Computed values

NbNi4Al5 (P4/mmm) by r²SCAN → cell parameter a 2.863 angstrom, cell parameter along the c axis 15.48 angstrom, crystal density 6.054 g/cm³, average nearest-neighbor distance 2.513 angstrom
Ca$_4$Cu$_3$AuGa$_2$ (Cm), +1% biaxial strain in the (001) plane by r²SCAN → cell parameter a 7.014 angstrom, lattice constant b 9.059 angstrom, cell parameter along the c axis 6.936 angstrom, crystal density 5.325 g/cm³, average nearest-neighbor distance 2.746 angstrom, d$_{min}$(Au–first shell) 2.658 angstrom
ZrTiGe2Si2 (C2) by r²SCAN → cell parameter a 5.059 angstrom, lattice constant b 8.658 angstrom, cell parameter along the c axis 5.103 angstrom, crystal density 5.822 g/cm³, average nearest-neighbor distance 2.638 angstrom, conventional unit cell angle β 119.7 degrees
Mg2Zn2S3Se (P3m1), +2% uniaxial strain along [11-20] by r²SCAN → cell parameter a 3.959 angstrom, cell parameter along the c axis 12.85 angstrom, crystal density 3.329 g/cm³, average nearest-neighbor distance 2.381 angstrom, d$_{min}$(Zn–first shell) 2.336 angstrom, maximum first-shell Zn–neighbour separation r$_{max}$ 2.459 angstrom
SnGe3S4 (Pm), +2.4% biaxial strain in the (001) plane by r2SCAN+rVV10 → cell parameter a 4.538 angstrom, lattice constant b 3.783 angstrom, cell parameter along the c axis 10.55 angstrom, crystal density 4.263 g/cm³, average nearest-neighbor distance 2.457 angstrom, d$_{min}$(Sn–first shell) 2.619 angstrom
MgAl2O4 spinel (Fd-3m), +1.2% uniaxial strain along [111] by r²SCAN → cell parameter a 8.105 angstrom, crystal density 3.550 g/cm³, average nearest-neighbor distance 1.924 angstrom, d$_{min}$(Al–first shell) 1.916 angstrom, maximum first-shell Al–neighbour separation r$_{max}$ 1.925 angstrom, mean ε$_{trans}$ -0.226 % [lab value: unstrained MgAl2O4 (Fd-3m): a = 8.09 Å; unstrained MgAl2O4 (spinel, Fd-3m): density = 3.55 g/cm³ (specific gravity of mineral)]
LaTi$_2$CoIr (Cmcm) by r²SCAN → cell parameter a 6.022 angstrom, lattice constant b 10.37 angstrom, cell parameter along the c axis 6.010 angstrom, crystal density 8.595 g/cm³, average nearest-neighbor distance 2.611 angstrom
stannite Cu$_2$HgGeS$_4$ (I$\bar{4}$2m), -1% biaxial strain in the (110) plane by r²SCAN → cell parameter a 5.502 angstrom, cell parameter along the c axis 10.39 angstrom, crystal density 5.582 g/cm³, average nearest-neighbor distance 2.296 angstrom, d$_{min}$(Hg–first shell) 2.557 angstrom, maximum first-shell Hg–neighbour separation r$_{max}$ 2.562 angstrom [lab value: unstrained Cu2HgGeS4 (low-temperature tetragonal, I-42m): density = 5.5339 g/cm³ (calculated from X-ray cell); unstrained Cu2HgGeS4 (I-42m): a = 5.49 Å]